* FeB-type lanthanum monosilicide: DFT (PBEsol) mean atomic volume 24.8 Å³/atom [experiment: volume = 25.16 Å³/atom (diffraction)]
* GST124 (GeSb2Te4) (space group I-4m2), at 1 gigapascals: DFT (PBE) lattice parameter along the a axis 6.061 angstrom, lattice constant c 11.97 angstrom, ρ 6.243 g/cm^3, mean nearest-neighbour distance 2.993 angstrom, shortest Sb–neighbor distance in the first coordination shell 3.031 angstrom, first-shell Sb bond distance (max.) 3.057 angstrom [experiment: GeSb2Te4 (stable, layered, R-3m) at ambient pressure: density = 6.467 g/cm³ (calculated from lattice parameters)]
* GeSi4C5 (space group R3m), on the lattice of SnSi4C5: GFN1-xTB (tight binding) theoretical minimum vertical band gap 3.307 eV
* Mo3ReS8 (space group Imm2), -2.4% uniaxial strain along [100]: PBE+D3(BJ) first-shell Mo bond distance (max.) 2.448 angstrom, average strain perpendicular to the loading direction 0.521 %
* BiAlO3 (space group Cm): DFT (PBEsol) mean atomic volume 12.9 Å³/atom
* Cs2CdSeSO6 (space group R3m), at 3 GPa: DFT (r2SCAN) lattice parameter along the a axis 5.694 angstrom, lattice constant c 20.21 angstrom, ρ 5.138 g/cm^3, mean nearest-neighbour distance 1.947 angstrom, shortest S–neighbor distance in the first coordination shell 1.537 angstrom, first-shell S bond distance (max.) 1.537 angstrom
* MgZn3O4 (space group Cm): DFT (PBE) theoretical energy band gap 1.26 eV [experiment: MgZn3O4 (alloy, P63mc): band gap = 3.83 eV (film, optical absorption)]
* FeB-type hafnium monosilicide: LAK density of states N(E) averaged over approximately EF ± 0.2 eV 0.196 states/eV per atom
* SnMoSe4 (space group P21/m), +1.5% shear strain between [010] and [100]: PBE+D3(BJ) mean nearest-neighbour distance 2.609 angstrom, shortest Sn–neighbor distance in the first coordination shell 2.657 angstrom, first-shell Sn bond distance (max.) 2.679 angstrom
* Hf2TiSiO8 (space group I-4m2), +2.4% shear strain between [110] and [001]: DFT (PBEsol) mean nearest-neighbour distance 1.778 angstrom, shortest Hf–neighbor distance in the first coordination shell 2.062 angstrom, first-shell Hf bond distance (max.) 2.344 angstrom
* Cs2LiAlH6 (space group Fm-3m): GW (G0W0 from PBE) theoretical minimum vertical band gap 4.597 eV
* ordered Ge0.625Si0.375 (space group Cm), uniaxial [010] strain of -1%: DFT (PBE) mean atomic volume 22.3 Å³/atom